First-principles data

Sc3CdC (space group Pm-3m)
functional: r²SCAN
volume: 19 Å³ per atom

ZnBeS<sub>2</sub> (space group I-42d)
functional: r²SCAN
volume: 17 Å³ per atom

pyrite-type nickel diphosphide
functional: r²SCAN
volume: 13 Å³ per atom
expt.: NiP2 (C2/c): volume 14.50 Å³/atom (diffraction)

NaLaSn2(P2S6)2 (space group P1)
functional: r²SCAN
volume: 23 Å³ per atom